Simulation summary

## h-magnesium monoxide (P6_3/mmc, hexagonal), at 4 GPa
SevenNet-0 (machine-learned potential) results
remark: without LO-TO splitting
highest phonon wavenumber at q = 0 (without LO–TO splitting): 528 cm⁻¹
experiment: MgO (rocksalt, Fm-3m) at ambient pressure: highest zone-centre phonon 396.5 cm⁻¹ (single crystal, 295 K, infrared reflectance)

## SnSiC2 (P6_3mc, hexagonal)
GGA-PBEsol results
electron band mass: 0.31 m_0

## Ga3AlO6 (Cm)
GGA-PBEsol results
electron band mass: 0.27 m_0

## fluorite-type PtGa2 (Fm-3m, cubic)
GGA-PBEsol results
V/N: 17.3 Å³/atom
experiment: volume 17.21 Å³/atom (diffraction)

## Ta2NbC3 (P-3m1, trigonal)
PET-OMat-S (machine-learned potential) results
C44: 210.2 GPa

## geikielite (magnesium titanium trioxide), at 2.5 GPa
HSE03 results
computed electronic band gap: 4.97 eV
experiment: MgTiO3 (R-3) at ambient pressure: band gap 3.7 eV (298 K)

## Fe2Co3Ni3 (P-4m2, tetragonal)
GGA-PBEsol results
V/N: 10.6 Å³/atom

## CuGaCr2Se6 (R3, rhombohedral), +1% uniaxial strain along [0001]
MACE-MPA-0 (machine-learned potential) results
E(ε) − E(0): 1.152 meV per atom
uniaxial stress σ (positive in tension): -0.560 GPa

## CuAu-I ordered InGaAs2 (P-4m2, tetragonal)
r²SCAN results
V/N: 25.5 Å³/atom

## Y3Sc3InN7 (R3m)
GGA-PBEsol results
remark: doubtful: the gap is so narrow that the bands may be inverted
electron band mass: 0.31 m_0

## NaLiS2 (P63/mmc)
HSE results
computed electronic band gap: 2.02 eV

## WO3 (Pm-3m), -3% uniaxial strain along [110]
GW (G0W0@PBE) results
computed smallest direct gap: 2.018 eV
experiment: unstrained WO3 (P21/c): smallest direct gap 3.5 eV (direct optical gap, photoelectrochemical)